AgNiSc2 (space group P4/mmm) / HSE12s / calculated VBM–CBM gap: 0.00 eV
SiC2O4 (space group C2/c) / HSE06 / calculated VBM–CBM gap: 2.77 eV
Cd2Si (space group Fm-3m) / LDA / calculated VBM–CBM gap: 0.00 eV
HgCa2O3 (space group R-3m), at the lattice parameters of Cd2HgO3 / HSE06 / calculated VBM–CBM gap: 3.51 eV
Ti2Se (space group P63/mmc), -2.4% (0001) biaxial strain / OFR2 / calculated VBM–CBM gap: 0.00 eV
ordered FrInI1.5Br0.5 (space group Pm) / DD-r2SCANH / calculated VBM–CBM gap: 3.69 eV
Rh3V2 (space group Immm), at 12 GPa / vdW-DF-cx / calculated VBM–CBM gap: 0.00 eV
Zr2Co2FeNi (space group C2/m), on the lattice of Zr2Co2NiPd / optB86b-vdW / calculated VBM–CBM gap: 0.00 eV
Cu4PdSb (space group F-43m), at 8 GPa / HSE06 / calculated VBM–CBM gap: 0.00 eV
w-boron monoarsenide, at 16 GPa / HSE06 / calculated VBM–CBM gap: 1.58 eV; vs experiment: BAs (cubic (zinc blende), F-43m) at ambient pressure: band gap 1.82 eV (single crystal, 300 K, UV-visible absorption)
Pt4Ru (space group R-3m) / HSE06 / calculated VBM–CBM gap: 0.00 eV
Sn3TeSe5 (space group R3) / LDA (VWN) / calculated VBM–CBM gap: 0.22 eV